1. M-type hexaferrite PbFe12O19: r2SCAN+D3 (remark: D3 may have made this false) a 5.852 Å, lattice parameter c 22.922 Å; vs expt.: a = 5.889, c = 23.11 Å (magnetoplumbite)
2. AlB2-type titanium diboride (No. 191): r²SCAN cohesive energy (E_c) 6.79 eV atom⁻¹; vs expt.: cohesive energy 1860 kJ/mol, or 6.426 eV per atom
3. layered perovskite strontium pyroniobate (No. 36): PBE0 electronic part of the relative permittivity (ε_el) 4.05
4. Na2Ti6O13 (C2/m): BEEF-vdW formation energy from the elements -2.91 eV atom⁻¹; vs expt.: formation enthalpy -6320 kJ/mol (powder, 298.15 K, hydrofluoric acid solution calorimetry)
5. rock-salt gadolinium monoarsenide: r2SCAN+rVV10 cohesive energy (E_c) 5.44 eV atom⁻¹
6. ammonium chloride (NH4Cl) (No. 215): AM05 shear modulus (isotropic average) 12.4 GPa, aggregate Young's modulus 31.5 GPa, polycrystalline Poisson's ratio ν 0.270, elastic constant C11 43.5 GPa, elastic constant C12 12.5 GPa, elastic constant C13 12.5 GPa
7. tetragonal titanium dodecaberyllide: revPBE volume 8.8 Å^3/atom
8. Sn2Co3S2 (No. 166): AM05 magnetic moment 0.13 μ_B/atom; vs expt.: saturation moment per atom 0.124 μB (shandite, single crystal)